Calculated properties

We ran DFT-PBEsol on KNO3 (space group R3m) (at 4 GPa) and found that its average volume per atom is 13 Å³ per atom. In experiments on KNO3 (R3m) at ambient pressure, the volume is 15.04 Å³/atom (123 K, diffraction). When GaAlP₂ (space group #115) (-1% biaxial strain in the (001) plane) is calculated with GFN1-xTB (tight binding), the average volume per atom is 22 Å³ per atom. When Hf2TiNbN4 (space group I-4m2) is calculated with SevenNet-l3i5 (machine-learned potential), the average volume per atom is 11 Å³ per atom. We ran PET-OMat-S+D3(BJ) (machine-learned potential) on 4H-ZnS and found that its average volume per atom is 19 Å³ per atom. Experiment gives ZnS (P63mc) a volume of 19.81 Å³/atom (4-layer polytype, diffraction). We ran DFT (r2SCAN) on hexagonal ReB2 (space group P63/mmc) (+0.5% uniaxial strain along [0001]) and found that its average volume per atom is 9 Å³ per atom. Experiment gives unstrained ReB2 (P63/mmc) a volume of 9.08 Å³/atom (diffraction). We ran PET-MAD-S 1.6 (machine-learned potential) on Al2PAs (space group P3m1) and found that its average volume per atom is 22 Å³ per atom. We ran DFT-PBEsol on CuAu-ordered Ga₂PAs (space group #115) (-2% biaxial strain in the (001) plane) and found that its average volume per atom is 21 Å³ per atom. We ran WC on YRu₂Ge₂ (space group #139) and found that its average volume per atom is 18 Å³ per atom. Measurements on YRu2Ge2 (I4/mmm) find a volume of 17.56 Å³/atom (diffraction). We ran SCAN on zinc-blende CdTe (space group F-43m) (+1.5% biaxial strain in the (001) plane) and found that its average volume per atom is 35 Å³ per atom. Experiment gives unstrained CdTe (F-43m) a volume of 34.01 Å³/atom (diffraction). We ran optB86b-vdW on cubic K₂SiF₆ and found that its average volume per atom is 14 Å³ per atom. When K2SiF6 (Fm-3m) is measured, the volume is 14.99 Å³/atom (diffraction). We ran PET-OMat-S (machine-learned potential) on L12 NbRh₃ and found that its average volume per atom is 15 Å³ per atom. In the lab, it shows a volume of 14.34 Å³/atom (diffraction). When rock salt TaC is calculated with AM05, the average volume per atom is 11 Å³ per atom. In experiments on it, the volume is 11.04 Å³/atom (diffraction). We ran DFT (LDA) on Li₈SnO₆ (space group #148) and found that its average volume per atom is 9 Å³ per atom. In the lab, Li8SnO6 (R-3) shows a volume of 8.77 Å³/atom (diffraction). We ran DFT (r2SCAN) on griceite (LiF) and found that its average volume per atom is 8 Å³ per atom. In experiments on LiF (Fm-3m), the volume is 8.17 Å³/atom (diffraction). We ran DFT (r2SCAN) on Ga₃AlP₄ (space group #115) and found that its average volume per atom is 20 Å³ per atom. We ran DFT-PBE on kotulskite (PdTe) (space group #194) and found that its average volume per atom is 23 Å³ per atom. Measurements on it find a volume of 21.17 Å³/atom (diffraction). We ran PET-OMAD-S (machine-learned potential) on La₂SbP (space group #123) and found that its average volume per atom is 31 Å³ per atom. When rhombohedral Al4C3 (space group R-3m) (at 4 GPa) is calculated with DFT-PBEsol, the average volume per atom is 11 Å³ per atom. In the lab, Al4C3 (R-3m) at ambient pressure shows a volume of 11.42 Å³/atom (diffraction). When CaMg₂N₂ (space group #164) (-1.6% biaxial strain in the (0001) plane) is calculated with DFT-PBEsol, the average volume per atom is 13 Å³ per atom. We ran SCC-DFTB (tight binding) on hexagonal diamond Si (space group P63/mmc) (+2% biaxial strain in the (0001) plane) and found that its average volume per atom is 21 Å³ per atom. Experiment gives unstrained Si (Fd-3m) a volume of 20.02 Å³/atom (diffraction). We ran DFT-PBEsol on AlB2-type TaB₂ and found that its average volume per atom is 9 Å³ per atom. In experiments on it, the volume is 8.98 Å³/atom (diffraction). When NaCl-type SrSe is calculated with DFT (LDA), the average volume per atom is 29 Å³ per atom. Measurements on it find a volume of 30.23 Å³/atom (diffraction). When β′-AgCd (+2.4% uniaxial strain along [111]) is calculated with DFT-PBEsol, the average volume per atom is 18 Å³ per atom. In the lab, unstrained AgCd (Pm-3m) shows a volume of 18.46 Å³/atom (diffraction). We ran DFT-PBE on Cs₃Bi (space group #225) and found that its average volume per atom is 54 Å³ per atom. When face-centered cubic Au (at 4 GPa) is calculated with EAM (force field), the average volume per atom is 17 Å³ per atom. When Au (Fm-3m) at ambient pressure is measured, the volume is 16.96 Å³/atom (diffraction). We ran DFT (r2SCAN) on C15 CaPd₂ (space group #227) and found that its average volume per atom is 19 Å³ per atom. We ran AM05 on tetragonal PtS (-2% biaxial strain in the (001) plane) and found that its average volume per atom is 18 Å³ per atom. Experiment gives unstrained PtS (P42/mmc) a volume of 18.36 Å³/atom (diffraction). We ran DFT (LDA) on NaCl-type CsBr and found that its average volume per atom is 43 Å³ per atom. When AgAlS2 (space group P3m1) (+1.5% uniaxial strain along [0001]) is calculated with DFT-PBE, the average volume per atom is 19 Å³ per atom. Experiment gives unstrained AgAlS2 (P3m1) a volume of 18.14 Å³/atom (diffraction). We ran DFT-PBEsol on zinc blende GaSb (space group #216) and found that its average volume per atom is 28 Å³ per atom. When MoGeC₂ (space group #160) is calculated with PET-MAD-S 1.6 (machine-learned potential), the average volume per atom is 12 Å³ per atom. When OsSe₂ (space group #58) is calculated with SCAN, the average volume per atom is 18 Å³ per atom. As measured, OsSe2 (Pa-3) has a volume of 17.52 Å³/atom (diffraction).